{"compound": "NiYF5", "space_group": "C2/c", "method": "HSE06 hybrid DFT", "remark": "not the ground state", "net magnetization [Bohr magnetons per atom]": 0.29}
{"compound": "Cu3Sn", "space_group": "P63/mmc", "method": "DFT (PBEsol)", "volume per atom [Å³/atom]": 13.8, "measured": "Cu3Sn (Cmcm): volume 14.28 Å³/atom (293 K, diffraction)"}
{"compound": "Sc2PN", "space_group": "P4/mmm", "method": "HSE06 hybrid DFT", "remark": "doubtful: it includes the strain energy of another functional's geometry", "ΔH_mix relative to ScN (Fm-3m) and ScP (Fm-3m) [meV/atom]": 442.0}
{"compound": "Hf5Fe2Au", "space_group": "I4/mcm", "system": "Nb substituting for Hf (14-fold site), 1 in 20", "method": "HSE06 hybrid DFT", "DOS within ~0.4 eV of EF [states/eV per atom]": 0.598}
{"compound": "TaTi2Si6", "space_group": "C222", "system": "Ta-site Nb, 1 in 4", "method": "r2SCAN+SOC", "remark": "doubtful: it includes the strain energy of another functional's geometry", "substitution energy E_sub [eV]": -0.18}
{"compound": "AgPtF6", "space_group": "R-3", "system": "F-site Cl, 1 in 24", "method": "r2SCAN+SOC", "DOS within ~0.4 eV of EF [states/eV per atom]": 0.645}
{"compound": "calcium pyrovanadate", "space_group": "C2/m", "method": "DFT (PBEsol)", "effective mass of electrons [m0]": 1.92}
{"compound": "AlCuZn2Ca2", "space_group": "Cmcm", "method": "HSE06 hybrid DFT", "remark": "doubtful", "ΔH_mix relative to Ca2Zn3Al (P63/mmc) and Ca2Cu3Al (P63/mmc) [meV/atom]": 1.163}
{"compound": "TlRbO", "space_group": "C2/m", "system": "neutral O self-interstitial, 36-atom cell", "method": "PBEsol+D3(BJ)", "computed largest energy gap near the Fermi level [eV]": 1.260, "computed occupied-unoccupied gap [eV]": 1.260}
{"compound": "AlRuO4", "space_group": "P2_1/c", "method": "r2SCAN+D3(BJ)-ATM", "DOS within ~0.4 eV of EF [states/eV per atom]": 0.253, "electron spin polarization in an energy window around EF [%]": 31.67, "maximum atom-resolved spin moment [μB]": 1.629}
{"compound": "Fr2Se", "system": "(110)-oriented slab, about 15 Å thick", "method": "DFT (PBEsol)", "E_vac − E_VBM [eV]": 3.11}
{"compound": "Sn3GeSi2", "space_group": "Cm", "system": "(010) surface, 4.2 Å film, hydrogen-capped", "method": "HISS", "computed Eg (direct) [eV]": 2.786}
{"compound": "MoTa3", "space_group": "I4/mmm", "system": "(1 0 0) surface, 9.2 Å film", "method": "EAM (force field)", "surface energy per unit area [J/m2]": 2.09}
{"compound": "SnSrS3", "space_group": "Cmcm", "system": "neutral S self-interstitial, 30-atom cell, from the pure elements", "method": "optB86b-vdW", "remark": "doubtful: it includes the strain energy of another functional's geometry", "formation enthalpy [eV]": 1.12}
{"compound": "Pb4AgAuNi2", "space_group": "P2/m", "method": "HSE06 hybrid DFT", "DOS within ~0.4 eV of EF [states/eV per atom]": 0.457}
{"compound": "Hg3SnSe4", "space_group": "Pmn2_1", "system": "(1 1 0) surface, 11.4 Å film", "method": "HISS+SOC", "computed band-gap energy [eV]": 1.68}